| formula | space group | system | functional | remark | result | expt. |
|---|---|---|---|---|---|---|
| BP | No. 194 | - | r2SCAN+rVV10 | - | c<sub>44</sub> 7.65 GPa; polycrystalline Poisson's ratio ν (Hill average) 0.219 | BP (F-43m): Poisson's ratio = 0.15 (polycrystal, derived from nanoindentation modulus and X-ray bulk modulus) |
| titanium nitride (Ti<sub>2</sub>N) | No. 164 | - | GFN1-xTB (tight binding) | doubtful: the cell is unstable against strain in DFT | c<sub>44</sub> 87.70 GPa; polycrystalline Poisson's ratio ν (Hill average) 0.305; isotropic aggregate V<sub>P</sub> 7.983 km/s; transverse sound velocity v<sub>t</sub> of the polycrystalline aggregate 4.225 km/s; elastic-constant Debye temperature T<sub>D</sub> 612.4 K | - |
| face-centered cubic Sc | - | - | PBEsol | - | c<sub>44</sub> 35.39 GPa; polycrystalline Poisson's ratio ν (Hill average) 0.299; isotropic aggregate V<sub>P</sub> 5.262 km/s; transverse sound velocity v<sub>t</sub> of the polycrystalline aggregate 2.818 km/s; elastic-constant Debye temperature T<sub>D</sub> 326.8 K | Sc (P63/mmc): Poisson's ratio = 0.279 (polycrystal, 295 K), longitudinal speed of sound = 5.57 km/s, transverse speed of sound = 3.07 km/s; Sc (phase not stated): Debye temperature = 360 K (low temperature limit) |
| NiAl | R-3m | started as CuPt type | PET-OMAD-S (machine-learned potential) | - | c<sub>44</sub> 57.11 GPa; polycrystalline Poisson's ratio ν (Hill average) 0.307; isotropic aggregate V<sub>P</sub> 6.124 km/s; transverse sound velocity v<sub>t</sub> of the polycrystalline aggregate 3.233 km/s; elastic-constant Debye temperature T<sub>D</sub> 467.1 K | NiAl (Pm-3m): Poisson's ratio = 0.307 |
| NiAgCu<sub>4</sub>Al<sub>2</sub> intermetallic | No. 160 | - | PET-OMat-S (machine-learned potential) | - | c<sub>44</sub> 30.95 GPa; polycrystalline Poisson's ratio ν (Hill average) 0.389; isotropic aggregate V<sub>P</sub> 4.803 km/s; transverse sound velocity v<sub>t</sub> of the polycrystalline aggregate 2.046 km/s; elastic-constant Debye temperature T<sub>D</sub> 293.1 K | - |
| Hg<sub>3</sub>SeTe<sub>2</sub> | No. 119 | in the unit cell of Cd<sub>3</sub>SeTe<sub>2</sub> | MACE-MPA-0 (machine-learned potential) | - | c<sub>44</sub> 20.20 GPa; polycrystalline Poisson's ratio ν (Hill average) 0.345; isotropic aggregate V<sub>P</sub> 2.754 km/s; transverse sound velocity v<sub>t</sub> of the polycrystalline aggregate 1.340 km/s; elastic-constant Debye temperature T<sub>D</sub> 137.7 K | - |
| fcc Ir | Fm-3m | - | SCAN | - | c<sub>44</sub> 300.6 GPa; polycrystalline Poisson's ratio ν (Hill average) 0.227; isotropic aggregate V<sub>P</sub> 5.716 km/s; transverse sound velocity v<sub>t</sub> of the polycrystalline aggregate 3.396 km/s; elastic-constant Debye temperature T<sub>D</sub> 469.1 K | C44 = 256 GPa (single crystal, 300 K), Poisson's ratio = 0.26 (fcc, 293 K), longitudinal speed of sound = 5380 m/s (fcc, 293 K), transverse speed of sound = 3.145 km/s (298 K, quasi-isotropic), Debye temperature = 425 K (fcc, 0 K) |
| Zn<sub>6</sub>SSe<sub>2</sub>Te<sub>3</sub> | No. 156 | - | PET-OMat-S (machine-learned potential) | - | c<sub>44</sub> 20.58 GPa; polycrystalline Poisson's ratio ν (Hill average) 0.292; isotropic aggregate V<sub>P</sub> 3.954 km/s; transverse sound velocity v<sub>t</sub> of the polycrystalline aggregate 2.142 km/s; elastic-constant Debye temperature T<sub>D</sub> 240.3 K | - |
| vanadium tungsten hafnium nitride (V<sub>2</sub>WHfN<sub>4</sub>) | No. 156 | - | PET-OMat-S (machine-learned potential) | - | c<sub>44</sub> 199.0 GPa; polycrystalline Poisson's ratio ν (Hill average) 0.219; isotropic aggregate V<sub>P</sub> 7.358 km/s; transverse sound velocity v<sub>t</sub> of the polycrystalline aggregate 4.413 km/s; elastic-constant Debye temperature T<sub>D</sub> 677.2 K | - |
| AlBNAs | No. 160 | - | PET-OMat-S (machine-learned potential) | - | c<sub>44</sub> 67.55 GPa | - |
| CoW<sub>2</sub>Ge<sub>3</sub>Si<sub>3</sub> | No. 107 | - | PET-OMat-S (machine-learned potential) | - | c<sub>44</sub> 37.97 GPa; polycrystalline Poisson's ratio ν (Hill average) 0.319; isotropic aggregate V<sub>P</sub> 5.322 km/s; transverse sound velocity v<sub>t</sub> of the polycrystalline aggregate 2.745 km/s; elastic-constant Debye temperature T<sub>D</sub> 379.0 K | - |
| Sc<sub>2</sub>CS | No. 160 | - | PET-MAD-S 1.6 (machine-learned potential) | - | c<sub>44</sub> 9.88 GPa; polycrystalline Poisson's ratio ν (Hill average) 0.388; isotropic aggregate V<sub>P</sub> 6.138 km/s; transverse sound velocity v<sub>t</sub> of the polycrystalline aggregate 2.631 km/s; elastic-constant Debye temperature T<sub>D</sub> 325.9 K | - |